Simulation summary

LDA run on tantalum phosphide (TaP) [I41md], ε_biax = -1.6% in the (001) plane (remark: without LO-TO splitting) finished: maximum zone-center phonon frequency (no LO-TO splitting) = 418 1/cm; vs experimental value: unstrained TaP (I41md): highest zone-centre phonon 411 cm⁻¹ (single crystal, Raman at room temperature)
r2SCAN+D3(BJ) run on ScBr2Cl [P1] (remark: without LO-TO splitting) finished: maximum zone-center phonon frequency (no LO-TO splitting) = 330 1/cm